DFT results

PBEsol gives L12 lanthanum tristannide [Pm3̄m, #221] a lowest optical phonon at the zone centre (negative if imaginary) of 60.12 cm⁻¹.
r2SCAN gives Zr₂Ru₃PdSi₂Ge [Amm2, #38] a density of 8.598 g/cm³, a mean distance to the nearest neighbour of 2.524 Å, a lattice constant a of 3.872 Å, a lattice constant b of 10.81 Å, a lattice constant c of 6.652 Å and a mean distance from the Pd site to its 7 nearest neighbours of 2.697 Å.
r2SCAN+D3(BJ)-ATM gives Ca₆SO₂Br₆ [P3̄1m, #162] a formation energy of -2.6 eV per atom.
BLYP gives Cu5Co7 [P3m1] a net magnetic moment of 0.9 μB per atom.
r2SCAN predicts that AlB2-type zirconium diboride (under uniaxial strain of -2% in the [0001] direction) has a density of states within about 0.2 eV of the Fermi level of 0.109 states/eV per atom, an energy relative to the unstrained cell of 5.341 meV/atom and a uniaxial stress, positive in tension of -8.242 GPa.
r2SCAN predicts that CoGaGe [Pnma, #62] ((001)-plane biaxial strain: -1.5%) has a volume of 14 Å³ per atom.
PBEsol predicts that Cs₂FeBrF₆ [I4/mmm, #139] (ferromagnetic) (remark: doubtful: the cells may differ in a second way, such as a distortion that only some of them made, so their differences needn't come from the stated change) has a volume of 20 Å³ per atom.
PET-MAD-S 1.6 (machine-learned potential) predicts that Nb₄W₂Si₃Ge [Cm, #8] has a bulk modulus of 194 GPa.
PBEsol gives Pt2HfGe2 [I4/mmm] a volume of 17 Å³ per atom.
PET-OMat-S (machine-learned potential) predicts that Na₆CdSn₂ [C2/m, #12] has a volume of 30 Å³ per atom.
r2SCAN predicts that Co2Cu3In5 [P3m1] (remark: doubtful) has a density of states within about 0.2 eV of the Fermi level of 0.502 states/eV per atom.
rev-vdW-DF2 predicts that VZrPt₂S₈ [P3m1, #156] (at p = 1 GPa) has a net magnetic moment of 0.1 μB per atom.
r2SCAN predicts that Ge₅C₃ [P4̄3m, #215] (remark: without LO-TO splitting) has a highest zone-center phonon frequency of 616 cm⁻¹.
HSE06 gives H₂Ca₂O₃ [P3̄m1, #164] (uniaxially strained by +1.6% along [112̄0], zero transverse strain) a calculated smallest direct gap of 5.530 eV and a median energy of the optical transitions of 11.63 eV.
MACE-MPA-0 (machine-learned potential) predicts that MoRu₂Ni [P4/mmm, #123] has an elastic constant C44 of 152.5 GPa, a Poisson's ratio (Hill average) of 0.307, a longitudinal speed of sound in a polycrystal of 6.465 km/s, a transverse speed of sound in a polycrystal of 3.414 km/s and an elastic Debye temperature of 477.3 K.
r2SCAN+SOC predicts that 1T-CrTe2 [P-3m1] has a density of states within about 0.2 eV of the Fermi level of 0.442 states/eV per atom, a largest spin moment on one atom of 3.118 μB and a largest orbital moment on one atom, in size of 0.008 μB.
HSE06 predicts that BaSrZrTiO₆ [P4mm, #99] has a calculated band gap of 3.3 eV.
SevenNet-l3i5 (machine-learned potential) predicts that IrSnTe [P2₁/c, #14] has a lowest optical phonon at the zone centre (negative if imaginary) of 28.71 cm⁻¹.
mBEEF gives RbHg₄P₃ [R3̄m, #166] a density of states within about 0.2 eV of the Fermi level of 0.130 states/eV per atom.
SCAN predicts that La₃SnN₂ [I4/mmm, #139] (constrained to the La₃SnO₂ lattice) has a calculated band gap of 0.0 eV.
PBEsol gives Ti4SnC2Se [P-6m2] a volume of 14 Å³ per atom.
r2SCAN gives HfAuAg₄ [F4̄3m, #216] (constrained to the HfAuCu₄ lattice) a mean distance to the nearest neighbour of 2.573 Å and a mean distance from the Ag site to its 6 nearest neighbours of 2.434 Å.
PBEsol predicts that Ba₂LaSbO₆ [R3̄, #148] ((0001)-plane biaxial strain: -0.5%) has a static dielectric constant of 24. As measured, unstrained Ba2LaSbO6 (R-3) has a static permittivity of 15.8 (polycrystal, resonant modes of a filled microwave cavity).
MACE-MPA-0 (machine-learned potential) predicts that VCu3 [P63/mmc] (remark: not the ground state) has an elastic constant C44 of 47.43 GPa, a Poisson's ratio (Hill average) of 0.336, a longitudinal speed of sound in a polycrystal of 4.976 km/s, a transverse speed of sound in a polycrystal of 2.473 km/s and an elastic Debye temperature of 354.1 K.
r2SCAN+D3(BJ) gives Sr₂MoCdO₆ [Fm3̄m, #225] (constrained to the Sr₂UCdO₆ lattice) (remark: doubtful) a hole mass (harmonic mean over directions) of 1.744 m_e.
PET-OMat-S (machine-learned potential) gives V₃FeAl₂C₂ [P3m1, #156] a volume of 12 Å³ per atom.
PBEsol predicts that SrMnBi₂ [I4̄m2, #119] (at p = 1.5 GPa) has a lattice constant a of 4.471 Å, a lattice constant c of 21.86 Å, a density of 8.523 g/cm³, a mean distance to the nearest neighbour of 3.019 Å, a shortest distance from Mn to its first shell of neighbours of 2.763 Å and a longest distance from Mn to its first shell of neighbours of 2.763 Å.
r2SCAN predicts that Ce₂HfN₂S₂ [I4/mmm, #139] has a density of states within about 0.2 eV of the Fermi level of 1.222 states/eV per atom, a spin polarisation near the Fermi level of 97.75 % and a largest spin moment on one atom of 0.942 μB.
TASK predicts that ZnBr₃ [C2, #5] (constrained to the CdBr₃ lattice) (remark: doubtful) has a hole mass (harmonic mean over directions) of 2.942 m_e.
r2SCAN gives Rh8Ge [I4/mmm] a volume of 14 Å³ per atom.
HSE06 gives Ti₃TaTl₂C₂ [P3m1, #156] (at p = 4.5 GPa) a calculated band gap of 0.0 eV.
PBEsol predicts that Mn₂Co₂Al₇ [C2/m, #12] ((001)-plane biaxial strain: +2%) (remark: doubtful: this method may have relaxed the cell to another structure than the given one) has a net magnetic moment of 0.0 μB per atom.